DFT results

Compound  Symmetry  Case  Theory  Remark  Result  measured
Pt5Li  C2/m  -  HSE06  -  E_f -0.3 eV/atom  -
germanium monosulfide (GeS)  P3m1  -  sX-LDA  -  calculated lowest direct bandgap 1.490 eV  GeS (Pnma): smallest direct gap = 1.59 eV (single crystal, 295 K, photoreflectance)
SnZn4Se5  Imm2  -  PET-OMat-S (machine-learned potential)  without LO-TO splitting  highest phonon wavenumber at q = 0 (without LO–TO splitting) 211 cm⁻¹  -
InAlAsSb  P2221  -  PBEsol  -  lowest zone-centre optic mode frequency (negative when imaginary) 39.86 cm⁻¹  -
Hf2TlN  P63/mmc  -  r²SCAN  -  crystal density 14.08 g/cm³; avg. NN distance r_NN 2.460 Å; a-axis lattice constant 3.259 Å; lattice parameter c 14.75 Å; avg. NN distance at the Tl site (12 neighbors) 3.176 Å  -
Al4SiGe3P4  Cm  -  PBEsol  without LO-TO splitting  highest phonon wavenumber at q = 0 (without LO–TO splitting) 434 cm⁻¹  -
scheelite-type BaWO4  I41/a  -1% biaxial strain in the (001) plane  r²SCAN  -  energy relative to the unstrained structure 1.200 meV/atom; average in-plane stress (tensile positive) -1.154 GPa  -
dititanium oxide (Ti2O)  Pnnm  -  HSE06  -  density of states within about 0.2 eV of the Fermi energy 0.231 states/eV per atom  -